half-Heusler MgAuSn (F-43m)
functional: SCAN
cell volume per atom: 21.7 Å^3/atom
measured: volume = 21.95 Å³/atom (diffraction)

BiSb3Se2Te4 (No. 8), +1.6% biaxial strain in the (001) plane
functional: PBEsol
cell volume per atom: 31.1 Å^3/atom

PbRuP2 (No. 160), at 4 GPa
functional: PET-OMAD-S (machine-learned potential)
cell volume per atom: 21.1 Å^3/atom

Fe2Pb (No. 194)
functional: PBEsol
cell volume per atom: 15.1 Å^3/atom